We ran DFT-PBE on a neutral native zinc interstitial in MgO3Zn2 in P3m1 (in-plane biaxial strain of +0.75%, (0001) orientation (pseudocubic {111}), 24-atom simulation cell) and found that its largest shift of a host atom is 0.172 Å.
We ran DFT-PBEsol on GeO4Zr in Cmmm and found that its volume is 11.1 Å³ per atom. Experimentally, GeO4Zr (I41/a) has a volume of 10.41 Å³/atom (diffraction).
When a neutral oxygen-site vacancy (next to 6 Mg) in Mg2O3Zn in P-3m1 (in-plane biaxial strain of +1.2%, (0001) orientation (pseudocubic {111}), 24-atom simulation cell) is calculated with HSE06@PBE, the calculated widest gap near the Fermi level is 2.155 eV and the calculated gap between filled and empty levels is 2.063 eV.
We ran PBEsol+D3(BJ) on ordered Cd0.5Zn0.5Cl2 in C2/m and found that its formation energy is -1.30 eV per atom.
We ran DFT-PBEsol on a (0001) surface slab of Sb (~7 Å thick, outermost Sb replaced by Bi) and found that its work function is 3.93 eV.
When an atomically thin sheet of GeS is calculated with DFT-PBEsol, the electron affinity is 3.33 eV.
When the (100) facet of Hg2MgTe3 in I-4m2 (4.6 Å thin film) is calculated with DFT-r2SCAN, the electron affinity is 3.74 eV.
When a tin dopant on a bismuth site in BiIn2Sb in P4mm (1 of 8 replaced) is calculated with PBE+D3(BJ), the lattice constant a is 4.889 Å, the lattice constant c is 4.730 Å, the mean distance from the doped site to its 4 nearest neighbours is 3.132 Å and the change in volume per atom is -1.024 %.
We ran DFT-PBE on the (11-20) facet of Ge2HfSn in R3m (13.0 Å thin film) (remark: doubtful: the cells may differ in a second way, such as a distortion that only some of them made, so their differences needn't come from the stated change) and found that its surface energy is -0.60 J/m².
We ran RPBE on a neutral H vacancy (site 2 of 2) in a sheet of CaH4CdO4 (20-atom cell) (remark: doubtful) and found that its ionization potential is 4.66 eV.
We ran vdW-DF on the (001) surface of Ag in Fm-3m (6.1 Å film) and found that its calculated band gap is 0.00 eV. Experiment gives bulk Ag (Fm-3m) a band gap of 0 eV (a metal, no gap).
When normal spinel Mg2O4Sn is calculated with DFT-PBE, the longitudinal speed of sound in a polycrystal is 6.926 km/s, the transverse speed of sound in a polycrystal is 3.743 km/s and the elastic Debye temperature is 544.6 K. In experiments on it, the longitudinal speed of sound is 6.83 km/s (spinel, polycrystal) and the transverse speed of sound is 3.91 km/s (spinel, polycrystal).
We ran DFT-PBE on the (100) facet of TaTe4 in P4/mcc (13.2 Å thin film) and found that its surface energy is 0.10 J/m².
When a neutral silicon-site vacancy (7-fold site) in NiSi4Ti in R-3m (vs. pure elements, 24 atoms/cell) is calculated with PET-OMAD-S (machine-learned potential), the formation energy is 1.94 eV.
When the (101) facet of NiZr2 in I4/mcm (10.0 Å thin film) is calculated with DFT-PBE (remark: doubtful: it includes the strain energy of another functional's geometry), the surface energy is 1.72 J/m².
When ordered InAs0.5Sb0.5 in P3m1 is calculated with DFT-PBE, the lattice constant a is 4.526 Å, the lattice constant c is 7.453 Å, the density is 5.354 g/cm³, the mean distance to the nearest neighbour is 2.734 Å and the mean distance from As to its 4 nearest neighbours is 2.727 Å.